AlGaNP (P3m1), (112̄0) facet, film 7.0 angstroms in thickness
functional: LDA
conduction band minimum below the vacuum level: 4.19 eV

Sn₃MgO₄ (I4mm), two-dimensional crystal, 1L
functional: rev-vdW-DF2
remark: doubtful
E_vac − E_VBM: 5.45 eV

diamond cubic tin, neutral vacancy, 32 atoms per supercell
functional: GGA-PBE
mean outward relaxation of the nearest neighbours around the defect: -0.585 Å
maximum change in position of a host atom: 0.585 Å

TeSe (C2)
functional: rVV10
bulk modulus: 27 GPa

gadolinium nitride (GdN) (Fm3̄m), (110) facet, film 7.0 angstroms in thickness
functional: GGA-PBEsol
E_vac − E_VBM: 2.17 eV

FeLaGe₃ (I4mm), (100) facet, film 4.3 angstroms in thickness
functional: GGA-PBEsol
surface formation energy: 1.25 J m⁻²

Al₃PAsSb (P3m1), neutral aluminum-on-antimony antisite, 24-atom cell, μi = μi(pure element)
functional: MACE-MPA-0 (machine-learned potential)
formation energy E_f: 1.47 eV

YCo3B2 (P6/mmm)
functional: GGA-PBEsol
calculated band gap: 0.00 eV
experiment: band gap 0 eV (a metal, no gap)

monoclinic zirconium dioxide, (010) facet, film 10.5 angstroms in thickness
functional: HSE06@PBE
calculated minimum direct band gap: 3.509 eV
experiment: bulk ZrO2 (monoclinic, P21/c): smallest direct gap 5.3 eV (electron energy loss spectroscopy)

InAs, (110) film, about 9 Å thick, with Sb for the outermost As
functional: r2SCAN+D3(BJ)
E_vac − E_VBM: 4.71 eV

ordered W₀.₅Mo₀.₅Se₂ (Pmma), two-dimensional crystal, 1L
functional: r²SCAN
E_vac − E_VBM: 5.39 eV

In₃NAs₂ (P3m1)
functional: GGA-PBEsol
ΔHf: 0.06 eV/atom

Ni (Fm-3m), (001) surface, 21.1 Å film
functional: LDA
remark: doubtful: it includes the strain energy of another functional's geometry
surface formation energy: 3.06 J m⁻²
experiment: Ni (Fm-3m): mean surface energy 2.28 J/m² (crystal-vapor)

Al₅Co₄NbTi₂ (Pm)
functional: optB88-vdW
remark: doubtful: it includes the strain energy of another functional's geometry
ΔHf: -0.34 eV/atom

Sr₃NaSbO₆ (R3̄c)
functional: GGA-PBE
atomic volume: 15.0 Å3/atom

MoNb (Cmmm), (100) facet, film 8.1 angstroms in thickness
functional: GGA-PBEsol
N(E) within ~0.2 eV of EF: 1.084 states/eV per atom

ordered PtGe₀.₅Si₀.₅ (P2₁/c), (001) facet, film 11.0 angstroms in thickness
functional: r2SCAN+rVV10
remark: doubtful: it includes the strain energy of another functional's geometry
surface formation energy: 1.63 J m⁻²

YSi₂NbO₈ (I4̄)
functional: GGA-PBE
unit cell dimension a: 4.770 Å
cell parameter along the c axis: 10.77 Å

NiBe (Pm3̄m), (110) facet, film 11.0 angstroms in thickness
functional: vdW-DF-cx
remark: doubtful: it includes the strain energy of another functional's geometry
surface formation energy: 2.98 J m⁻²

ordered AlP₀.₅As₀.₅ (P3m1), (112̄0) facet, film 5.9 angstroms in thickness
functional: HSE06@PBE
E_vac − E_VBM: 6.01 eV

α-BiB3O6 (C2), neutral F interstitial, 30-atom cell
functional: LDA
remark: doubtful
cell spin magnetic moment: 0.000 μ_B
maximum atom-resolved spin moment: 0.000 μ_B

ScInN2 (R-3m), (10-10) surface, 4.7 Å film
functional: vdW-DF-C09
electron work function: 4.36 eV

WC-type TaC (P-6m2), (11-20) surface, 9.1 Å film
functional: GGA-PBEsol
surface formation energy: 2.85 J m⁻²
experiment: TaC (phase not stated): mean surface energy 1.29 J/m² (1373 K)

Al₅InN₆ (P3m1), oxygen replacing nitrogen (site 2 of 6), 16.7% O substitution
functional: GGA-PBEsol
remark: doubtful
cell spin magnetic moment: 0.100 μ_B
maximum atom-resolved spin moment: 0.020 μ_B

Mo₂W (Fmmm), (100) facet, film 7.8 angstroms in thickness
functional: GGA-PBEsol
avg. NN distance rNN: 2.599 Å
vertical distance between the film's topmost and bottommost nuclei: 6.061 Å
shortest nearest-neighbor distance: 2.510 Å

SnNbHfS₆ (P3m1), titanium replacing hafnium, 1 of 4 replaced
functional: LDA
N(E) within ~0.4 eV of EF: 0.277 states/eV per atom

4H-Ge (P63/mmc), neutral Cu interstitial, 32-atom cell, from the pure elements
functional: SevenNet-l3i5 (machine-learned potential)
formation energy E_f: 1.18 eV

ordered Hg₀.₅Zn₀.₅Se₀.₅Te₀.₅ (R3m), (112̄0) facet, film 8.8 angstroms in thickness
functional: HSE
E_vac − E_VBM: 5.77 eV

silica (SiO₂) (I4₁/amd), (100) facet, film 3.5 angstroms in thickness
functional: PBE0@PBE
calculated band gap: 7.60 eV
experiment: bulk SiO2 (quartz, P3121): band gap 9.0 eV (approximate)

AlGaO₃ (R3c), (112̄0) facet, film 9.8 angstroms in thickness
functional: LDA
remark: doubtful: it includes the strain energy of another functional's geometry
surface formation energy: 2.21 J m⁻²

rhombohedral bismuth(III) selenide, two-dimensional crystal, 2L
functional: PBE+D3
E_vac − E_VBM: 5.58 eV

PdRuSi₄ (R3̄m)
functional: revTPSS
N(E) within ~0.4 eV of EF: 0.363 states/eV per atom